DFT results

DFT (PBE) predicts that Na2AuAlCl6 [P4/mmm] (remark: doubtful) has a DOS within ~0.2 eV of EF of 0.061 states/eV per atom.
r²SCANh gives rutile MnF2 [P42/mnm] a calculated band gap of 4.3 eV. Experiment gives MnF2 (P42/mnm) a band gap of 9.0 eV (rutile).
DFT-LDA predicts that cubic AuO2 [Fd-3m, No. 227] (remark: doubtful: it includes the strain energy of another functional's geometry) has a formation energy from the elements of 0.2 eV atom⁻¹.
DFT (r2SCAN) gives hexagonal ZrC [P63/mmc, No. 194] (under an applied pressure of 10 GPa) a softest optical mode frequency at q = 0 (negative if unstable) of 222.5 1/cm.
MS2 gives hexagonal Mn2SbPb [P-6m2, No. 187] (+2% (0001) biaxial strain) a total magnetic moment per atom of 1.7 μB per atom.
DFT-LDA gives cubic Sn5Ge3 [P-43m, No. 215] (+2.4% (001) biaxial strain) a volume of 30 Å³/atom.
DFT (PBEsol) predicts that hexagonal Sn6SiO8 [P63mc, No. 186] has a volume of 18 Å³/atom. Experiment gives it a volume of 18.77 Å³/atom (diffraction).
DFT (r2SCAN) gives trigonal WReSSe3 [P3m1, No. 156] a DOS within ~0.2 eV of EF of 0.397 states/eV per atom, a spin polarization around the Fermi energy of 68.51 % and a maximum local spin moment of 0.837 μB.
SevenNet-l3i5 (machine-learned potential) predicts that trigonal Zn2SeTe [P3m1, No. 156] has a volume of 27 Å³/atom.
DFT (PBE) gives VMn [Pm-3m] (-3% biaxial strain in the (001) plane, other dimensions held) an electronic DOS g(EF) of 0.307 states/eV per atom, an average vF of 5.706 10⁵ m/s, an E_strained − E_unstrained of 44.23 meV atom⁻¹ and an average in-plane stress (tensile positive) of -20.96 GPa.
DFT (r2SCAN) predicts that L11 PtCu [R-3m] (at 12 GPa) has a volume of 13 Å³/atom.
DFT (PBEsol) gives WC [Fm-3m] (on the lattice of TaC) a DOS within ~0.2 eV of EF of 0.584 states/eV per atom.
rVV10 gives trigonal SnC [P3m1, No. 156] a crystal density of 6.211 g/cm³, an average nearest-neighbour interatomic distance of 2.088 Å, a lattice parameter a of 3.190 Å, a c-axis lattice parameter of 11.89 Å and an average distance from the Sn site to its first coordination shell of 2.174 Å.
DFT (PBE) predicts that 3C-SiC [F-43m] (-0.5% biaxial strain in the (001) plane) has a calculated band gap of 1.3 eV. In experiments on unstrained SiC (F-43m), the band gap is 2.3 eV.
DFT (PBEsol) predicts that KLaTi2O6 [P4/mmm] (+1.2% shear strain between [100] and [001]) has an average nearest-neighbour interatomic distance of 2.088 Å, a minimum first-shell coordination distance d_min of La of 2.632 Å and a first-shell La bond distance (max.) of 2.748 Å.
DFT (PBEsol) predicts that orthorhombic NbW4 [Fmmm, No. 69] (uniaxial strain ∥ [010]: -3%, transverse dimensions constant) has a DOS within ~0.2 eV of EF of 0.412 states/eV per atom, an E_strained − E_unstrained of 23.23 meV atom⁻¹ and an axial stress under uniaxial loading (tensile positive) of -15.54 GPa.
MACE-MPA-0 (machine-learned potential) gives SnZn3O4 [P3m1] a volume of 14 Å³/atom.
DFT (PBE) predicts that C40 CrSi2 ([0001] axis strained uniaxially by +1.2%) has a softest optical mode frequency at q = 0 (negative if unstable) of 202.6 1/cm.
DFT (r2SCAN) gives monoclinic NbW2Mo2 [Cm, No. 8] (+3.6% (001) biaxial strain) a DOS within ~0.2 eV of EF of 0.445 states/eV per atom, an E_strained − E_unstrained of 50.87 meV atom⁻¹ and an average in-plane stress (tensile positive) of 14.04 GPa.
DFT (PBE) predicts that hexagonal NdFeAgSi3 [P-6m2, No. 187] has a calculated band gap of 0.0 eV.
SevenNet-0 (machine-learned potential) predicts that orthorhombic SnSi2Ge3 [Imm2, No. 44] ([001] axis strained uniaxially by +0.5%) has a volume of 24 Å³/atom.
DFT (r2SCAN) predicts that Ba2SrTi3O9 [Pmm2] (-1% uniaxial strain along [100]) has a calculated minimum vertical band gap of 2.697 eV.
DFT (PBEsol) predicts that rhombohedral MgZnSe2 [R3m, No. 160] has a volume of 24 Å³/atom.
PET-MAD-S 1.6 (machine-learned potential) gives cubic CoAl [P213, No. 198] (under biaxial strain of +4.5% in the (111) plane, other dimensions fixed) an E_strained − E_unstrained of 53.22 meV atom⁻¹ and an average in-plane stress (tensile positive) of 14.62 GPa.
PET-MAD-S 1.6 (machine-learned potential) predicts that trigonal Pb7Si [P3m1, No. 156] has a volume of 39 Å³/atom.
DFT-LDA gives monoclinic Ti3S2Se2Te2 [C2/m, No. 12] a formation energy from the elements of -1.2 eV atom⁻¹.
r²SCAN+rVV10 predicts that rhombohedral CoPtNi2 [R-3m, No. 166] has a total magnetic moment per atom of 0.9 μB per atom.
DFT (PBE) gives trigonal CdZn5S5Se [P3m1, No. 156] a volume of 22 Å³/atom.
DFT-LDA gives monoclinic ZrH4 [C2/c, No. 15] a volume of 96 Å³/atom.
rev-vdW-DF2 predicts that trigonal Sc2Ge2Te5 [P-3m1, No. 164] has a lattice parameter a of 4.169 Å, a c-axis lattice parameter of 17.07 Å, a crystal density of 5.643 g/cm³ and an average nearest-neighbour interatomic distance of 2.916 Å.
DFT-LDA predicts that In3AlN4 [Pm] has a volume of 14 Å³/atom.
DFT (PBE) gives cubic Mn6AlGaC2 [Fm-3m, No. 225] a total magnetic moment per atom of 0.8 μB per atom.